DFT results

| Crystal | Space group | System | Functional | Remark | Result | experiment |
|---|---|---|---|---|---|---|
| Sc3Al2N5 | R-3m | +3% biaxial strain in the (0001) plane, other dimensions held | PBEsol | - | E(ε) − E(0) 30.79 meV/atom; average in-plane stress (tensile positive) 15.40 GPa | - |
| CaGa2SiN4 | I-42m | - | SevenNet-l3i5 (machine-learned potential) | - | mean atomic volume 12 Å^3/atom | - |
| AlPTeSe3 | P1 | - | PBEsol+D3 | - | calculated VBM–CBM gap 0.5 eV | - |
| α-ThSi2-type lanthanum disilicide | I41/amd | - | PET-OMat-S (machine-learned potential) | - | mean atomic volume 22 Å^3/atom | - |
| TiCuZnIn | F-43m | - | optB88-vdW | - | formation energy per atom 0.0 eV per atom | - |
| CrRu2Sn | R-3m | - | WC | - | calculated VBM–CBM gap 0.0 eV | - |
| Ba2Ni3Ga | Pmm2 | - | HISS | without LO-TO splitting | highest optical phonon frequency at Γ 229 cm^-1 | - |
| 3R-niobium disulfide | - | (0001) in-plane biaxial strain of -1% | r²SCAN+D3(BJ) | without LO-TO splitting | highest optical phonon frequency at Γ 395 cm^-1 | unstrained NbS2 (3-layer polytype, R3m): highest zone-centre phonon = 450 cm⁻¹ (Raman spectroscopy) |